| formula | space group | system | theory | remark | result | expt. |
|---|---|---|---|---|---|---|
| Cu | Fm-3m | - | DFT-PBEsol | - | mode-averaged Grüneisen parameter at T = 300 K 2.052 | Grüneisen parameter = 1.96 (derived from expansion, compressibility and heat capacity) |
| intermetallic Ru3Rh | #187 | - | PET-OMat-S (machine-learned potential) | - | E_f 0.0 eV atom⁻¹ | - |
| intermetallic Ga3Ni2 | #164 | - | DFT-PBE | - | DOS near EF (about ±0.2 eV) 0.288 states/eV per atom | - |
| Ag | Fm-3m | +1.5% biaxial strain in the (001) plane | DFT-PBE | - | V/N 18 Å³/atom | unstrained Ag (Fm-3m): volume = 16.87 Å³/atom (diffraction) |
| zincite (zinc monoxide) | - | at 8 GPa | DFT-PBE | - | V/N 12 Å³/atom | ZnO (P63mc) at ambient pressure: volume = 11.90 Å³/atom (298 K, diffraction) |
| ordered MgTe0.75Se0.25 | #8 | - | DFT-PBEsol | - | mh* (harmonic average over directions) 0.498 m_0; G_VRH 11.83 GPa; Young's modulus (Voigt–Reuss–Hill average) 32.18 GPa; max. Γ phonon freq. (computed cell) 286.2 cm⁻¹; energy relative to the composition-weighted average of MgTe and MgSe in their P63mc forms 14 meV atom⁻¹; ν_VRH 0.360 | - |
| intermetallic Zr2Ni | #140 | - | DFT-PBEsol | - | c-axis resistivity scaling figure of merit (ρ0λ) 13.27 10⁻¹⁶ Ω m² | - |
| stishovite (SiO2) | P42/mnm | -3.6% uniaxial strain along [110] | DFT-PBEsol | - | length of lattice vector a 4.114 angstrom; lattice parameter c 2.713 angstrom; density 4.348 g cm⁻³; average nearest-neighbour interatomic distance 1.758 angstrom; min. Si–1NN distance 1.741 angstrom; largest Si–ligand distance in the first coordination shell 1.802 angstrom | unstrained SiO2 (stishovite, P42/mnm): a = 4.179, c = 2.665 Å (298 K, X-ray diffraction), density = 4.3 g/cm³ |
| intermetallic NbCu | #194 | - | DFT (LDA) | doubtful: it includes the strain energy of another functional's geometry | E_f 0.6 eV atom⁻¹ | - |
| hexagonal La2O2S | P-3m1 | - | DFT-r2SCAN | - | length of lattice vector a 4.054 angstrom; lattice parameter c 6.955 angstrom; density 5.734 g cm⁻³; average nearest-neighbour interatomic distance 2.541 angstrom | a = 4.051, c = 6.943 Å (hexagonal), density = 5.77 g/cm³ |
| B2 ruthenium monoaluminide | - | at 12 GPa | DFT (LDA) | without LO-TO splitting | highest Γ-point phonon frequency 357 cm⁻¹ | - |
| Mg2HgSSe2 | #119 | - | PBEsol+D3 | - | V/N 25 Å³/atom | - |
| alpha-TiAu | - | - | DFT-PBEsol | - | ab-plane ρ × λ 11.29 10⁻¹⁶ Ω m²; c-axis resistivity scaling figure of merit (ρ0λ) 25.89 10⁻¹⁶ Ω m² | - |
| B2 TiOs | #221 | - | DFT-r2SCAN | - | E_f -0.8 eV atom⁻¹ | - |
| Ti3Sb (titanium antimonide) | #223 | - | DFT (LDA) | - | DOS near EF (about ±0.2 eV) 1.658 states/eV per atom | - |
| rock-salt sodium bromide | - | - | PET-OMAD-S (machine-learned potential) | - | G_VRH 12.31 GPa; Young's modulus (Voigt–Reuss–Hill average) 30.83 GPa; single-crystal elastic constant C11 44.69 GPa; single-crystal elastic constant C12 8.74 GPa; single-crystal elastic constant C44 9.52 GPa; max. Γ phonon freq. (computed cell) 149.8 cm⁻¹ | shear modulus = 11.6 GPa, Young's modulus = 28 GPa (cubic, 293 K, polycrystal average from single-crystal data), C11 = 40.1 GPa (295 K), C12 = 9.7 GPa (rock-salt, single crystal, 293 K), C44 = 10.15 GPa (single crystal, 298 K) |